Computed values

With DFT-PBE, we obtain for ZnSnO3 (zinc tin trioxide) (C2/m) (uniaxial ε_[001] = +4.5%, ε⊥ = 0) an average distance from each atom to its closest neighbor of 2.018 Å, a shortest center-to-vertex distance in the O coordination polyhedron of 1.945 Å and a maximum distance from O to its first-shell neighbors of 2.239 Å.
Calculations on the indium aluminum arsenide In2AlAs3 (P3m1) (uniaxial ε_[1-100] = -3%, ε⊥ = 0) with DFT-PBEsol (remark: doubtful: the gap is so narrow that the bands may be inverted) yield a hole conductivity effective mass (directional harmonic mean) of 0.056 m₀.
In the lab, Ga2O3 (C2/m) shows a formation enthalpy of -1089 kJ/mol (298 K, Kubaschewski thermochemical tables). Calculations on corundum-type gallium sesquioxide with DFT (r2SCAN) (remark: doubtful: it includes the strain energy of another functional's geometry) yield a ΔEf of -2.07 eV/atom.
With revPBE, we obtain for ordered Sn0.5Si0.5S2 (F-43m) a ΔEf of 0.16 eV/atom.
With PET-OMAD-S (machine-learned potential), we obtain for the lithium copper iodide LiCuI2 (Pmn21) a bulk modulus of 26 GPa.
With GFN1-xTB (tight binding), we obtain for the cobalt nickel silicide CoNi3Si8 (Cmmm) (+4.5% [010] uniaxial strain) an atomic volume of 14.6 Å³/atom.
Calculations on the cadmium zinc sulfide CdZn5S6 (P3m1) ((0001) biaxial strain, ε = +2%) with DFT-PBE yield a unit cell dimension a of 3.975 Å, a c-axis lattice parameter of 19.02 Å, a calculated density of 4.030 g/cm³, an average distance from each atom to its closest neighbor of 2.376 Å, a shortest center-to-vertex distance in the Cd coordination polyhedron of 2.514 Å and a maximum distance from Cd to its first-shell neighbors of 2.559 Å.
With rSCAN, we obtain for the zirconium bismuth antimonide Zr6BiSb (P-6m2) (remark: doubtful: it includes the strain energy of another functional's geometry) a ΔEf of -0.33 eV/atom.
With MACE-MPA-0 (machine-learned potential), we obtain for EuCdZnP2 (P3m1) (+3% biaxial strain in the (11-20) plane) an atomic volume of 22.6 Å³/atom.
Calculations on ZnSrPF (P4/nmm) with DFT-PBE yield a hole conductivity effective mass (directional harmonic mean) of 0.442 m₀.
With DFT-PBE, we obtain for NiSi2 (Fm-3m) a lowest optical-branch frequency at the BZ center (negative for an imaginary mode) of 301.2 cm-1.
With DFT-PBEsol, we obtain for Mg3SeTe2 (P3m1) ((0001) biaxial strain, ε = -1%) a unit cell dimension a of 4.387 Å, a c-axis lattice parameter of 10.97 Å, a calculated density of 3.696 g/cm³, an average distance from each atom to its closest neighbor of 2.668 Å, a shortest center-to-vertex distance in the Mg coordination polyhedron of 2.569 Å and a maximum distance from Mg to its first-shell neighbors of 2.782 Å.
Calculations on NaLaS2 (sodium lanthanum disulfide) (I41/amd) (Fdd2 before geometry optimization) with DFT-PBEsol yield an atomic volume of 24.8 Å³/atom.
With DFT-PBE, we obtain for Pb2HfTiO6 (Fm-3m) a hole conductivity effective mass (directional harmonic mean) of 0.453 m₀.
With r2SCAN+rVV10, we obtain for the lithium manganese cobalt phosphide Li2MnCoP2 (P-4m2) ((001) biaxial strain, ε = +0.5%) a density of states N(E) averaged over approximately EF ± 0.2 eV of 0.478 states/eV per atom, a strain energy per atom of 0.423 meV/atom and an average of the two in-plane principal stresses (tension taken as positive) of 1.006 GPa.
Calculations on SnTeO4 (Cmmm) with DFT-PBEsol yield an electron effective mass of 0.44 m₀.
With DFT (r2SCAN), we obtain for ordered SnS0.25Se0.75 (P4/mmm) (lattice parameters set to Ge4SSe3 values) an average distance from each atom to its closest neighbor of 2.759 Å and a Sn-site bond length averaged over the 6 nearest neighbours of 2.781 Å.
With MACE-MPA-0+D3(BJ) (machine-learned potential), we obtain for ordered In0.5Ga0.5S (R3m) an atomic volume of 24.3 Å³/atom.
With DFT (LDA), we obtain for In3Sn intermetallic (Cmmm) ((010) biaxial strain, ε = +0.75%) a density of states N(E) averaged over approximately EF ± 0.2 eV of 0.440 states/eV per atom, a mean Fermi speed of 10.22 10⁵ m/s, a strain energy per atom of 0.755 meV/atom and an average of the two in-plane principal stresses (tension taken as positive) of 0.675 GPa.
Calculations on RhCu2Al3 intermetallic (Fmm2) with MACE-MPA-0 (machine-learned potential) yield a ΔEf of -0.31 eV/atom.
With DFT-PBE, we obtain for Ni3AgMg4 intermetallic (Cmmm) a density of states N(E) averaged over approximately EF ± 0.2 eV of 0.556 states/eV per atom.
With PET-OMat-S (machine-learned potential), we obtain for TaSiC2 (P3m1) (-2.4% biaxial strain in the (0001) plane) a strain energy per atom of 18.51 meV/atom and an average of the two in-plane principal stresses (tension taken as positive) of -10.37 GPa.
Calculations on the molybdenum niobium nitride MoNbN2 (P4/mmm) with RPBE (remark: doubtful) yield a mean Fermi speed of 5.173 10⁵ m/s.
When In (I4/mmm) is measured, the volume is 26.02 Å³/atom (diffraction). With DFT-PBE, we obtain for In (Pm-3m) an atomic volume of 29.2 Å³/atom.